Q: What does hybrid DFT (HSE06) give for CaGaAlSe4 (Cmcm) (remark: doubtful)?
A: The hole effective mass (harmonic mean over directions) is 1.160 mₑ.

Q: What does Stillinger-Weber (force field) give for Hg₃ZnSe₃Te (R3m, #160)?
A: The volume is 28 Å³ per atom.

Task: estimate the DFT (r2SCAN) result for Hf₂SnN (R3̄m, #166) (in the unit cell of Ti₂SnN).
Answer: calculated band gap 0.0 eV

Task: estimate the HSE06+D3 result for BiNO₂F₆ (Cmmm, #65) (at 1.5 GPa).
Answer: calculated smallest valence-to-conduction band gap at the same k-point 5.271 eV

Task: estimate the hybrid DFT (HSE06) result for Pb₄ZnS₃Se₂ (R3m, #160) (in the unit cell of Pb₄CdS₃Se₂) (remark: without LO-TO splitting).
Answer: highest optical phonon frequency at Γ 238 cm-1

Q: What does PET-OMAD-S (machine-learned potential) give for VReSb₄ (Cm, #8)?
A: The bulk modulus is 107 GPa.

Q: What does DFT (r2SCAN) give for Mo₂TiTe₆ (R3̄, #148) (in the unit cell of Hf₂TiTe₆)?
A: The electronic density of states near the Fermi level (within about 0.2 eV) is 0.475 states/eV per atom, the spin polarization P close to the Fermi level is 70.79 % and the largest on-site spin moment is 2.160 Bohr magnetons.

Task: estimate the DFT-PBEsol result for Mg₂TiGeO₆ (R3, #146).
Answer: heat of formation -2.6 eV atom⁻¹

Task: estimate the hybrid DFT (HSE06) result for Os2N (P63/mmc) (remark: without LO-TO splitting).
Answer: highest optical phonon frequency at Γ 481 cm-1

Task: estimate the DFT-PBEsol result for Hg₂SeTe (R3m, #160) (+1.5% (112̄0) biaxial strain).
Answer: strain-induced change in total energy 2.972 meV per atom and half-trace of the in-plane stress tensor (compression negative) 1.032 GPa

Experimentally, Sn (α, Fd-3m) has a band gap of 0.0 eV (300 K).
Task: estimate the HISS result for Sn (tin) (C2/m, #12).
Answer: calculated band gap 0.0 eV

Task: estimate the DFT-PBEsol result for CsLiMgO2 (C2/m).
Answer: calculated band gap 3.6 eV

Task: estimate the PET-OMAD-S (machine-learned potential) result for Au₃Ag₂In (P6̄m2, #187) (+1.5% [112̄0]/[0001] shear strain) (remark: without LO-TO splitting).
Answer: highest optical phonon frequency at Γ 167 cm-1

In experiments on unstrained Mn3Si (Fm-3m), the ordered moment is 0.19 μB (single crystal, for Mn, single-crystal neutron diffraction).
Task: estimate the DFT (r2SCAN) result for Mn₃Si (trimanganese silicide) (Fm3̄m, #225) (uniaxial strain ε = -2.4% along [001]).
Answer: electronic density of states near the Fermi level (within about 0.2 eV) 0.453 states/eV per atom, average vF 2.845 10⁵ m/s, spin polarization P close to the Fermi level -88.84 % and largest on-site spin moment 1.643 Bohr magnetons

Q: What does r2SCAN0 give for Sr₂AuBi (Fm3̄m, #225)?
A: The calculated smallest valence-to-conduction band gap at the same k-point is 1.449 eV.

Q: What does hybrid DFT (HSE06) give for Pt₂CuGa (Fm3̄m, #225)?
A: The electronic density of states near the Fermi level (within about 0.2 eV) is 0.390 states/eV per atom and the average vF is 7.494 10⁵ m/s.

Task: estimate the DFT-PBEsol result for Ba₂Cu₃Se₅ (Cmmm, #65).
Answer: ρ 5.445 g/cm3, average nearest-neighbor distance 2.538 Å, lattice parameter along the a axis 4.826 Å, unit-cell parameter b 24.52 Å, lattice parameter c 4.434 Å and mean first-shell distance at the Se site 2.404 Å

Q: What does hybrid DFT (HSE06) give for TiOsTe (F4̄3m, #216)?
A: The calculated smallest valence-to-conduction band gap at the same k-point is 1.395 eV.

Task: estimate the r2SCAN+rVV10 result for PbB₂HfSe₆ (R3̄, #148).
Answer: heat of formation -0.6 eV atom⁻¹

Task: estimate the hybrid DFT (HSE06) result for LiAgPb2I6 (R3) (at 6 GPa).
Answer: calculated smallest valence-to-conduction band gap at the same k-point 3.361 eV

Task: estimate the CHGNet 0.3.0 (machine-learned potential) result for Ga₃InN₄ (R3m, #160).
Answer: volume 13 Å³ per atom

Task: estimate the DFT (r2SCAN) result for Hg₃WN₄ (I4̄2m, #121).
Answer: lowest Γ-point phonon frequency excluding acoustic modes (imaginary reported as negative) -27.73 cm-1

Q: What does DFT-PBEsol give for Sr₂NiO₃ (Immm, #71) (remark: without LO-TO splitting)?
A: The highest optical phonon frequency at Γ is 574 cm-1.

Q: What does PBEsol+DMFT give for Na2NiBr5 (I4mm)?
A: The maximum PM-phase persistent d-shell moment is 1.047 Bohr magnetons and the largest instantaneous d-shell magnetic moment is 1.406 Bohr magnetons.

Task: estimate the TASK result for CoAg₂SnSe₄ (I4̄, #82) (remark: not the ground state).
Answer: magnetic moment 0.4 μB per atom

Task: estimate the MACE-MPA-0 (machine-learned potential) result for TeSe₃O (P1, #1).
Answer: volume 29 Å³ per atom

Q: What does GAM give for Co₄Pt (I4/m, #87)?
A: The magnetic moment is 1.6 μB per atom.

Q: What does hybrid DFT (HSE06) give for ZnNbCu₄ (F4̄3m, #216) (in the unit cell of MgNbCu₄)?
A: The lowest Γ-point phonon frequency excluding acoustic modes (imaginary reported as negative) is 64.43 cm-1.

Q: What does hybrid DFT (HSE06) give for Fe₂Co₃Ge (P3̄m1, #164) (uniaxial strain ε = -1% along [0001])?
A: The electronic density of states near the Fermi level (within about 0.2 eV) is 0.113 states/eV per atom, the spin polarization P close to the Fermi level is 99.46 %, the largest on-site spin moment is 3.314 Bohr magnetons, the strain-induced change in total energy is 1.392 meV per atom and the σ_uniaxial (tensile > 0) is -3.788 GPa.

Q: What does DFT-PBEsol give for Al₂B₄N₅As (R3, #146)?
A: The hole effective mass (harmonic mean over directions) is 1.192 mₑ, the VRH shear modulus G is 118.6 GPa, the VRH Young's modulus is 297.4 GPa, the elastic constant C11 is 477.4 GPa and the elastic constant C12 is 136.0 GPa.

Task: estimate the DFT (r2SCAN) result for KNaMg₂Ge₄O₁₀F₂ (C2/m, #12).
Answer: electron band mass 0.45 mₑ

Task: estimate the r2SCAN+D3(BJ)-ATM result for MgCu₂SiSe₄ (Pmn2₁, #31) (uniaxial strain ε = -2.4% along [010]).
Answer: strain-induced change in total energy 2.698 meV per atom and σ_uniaxial (tensile > 0) -1.647 GPa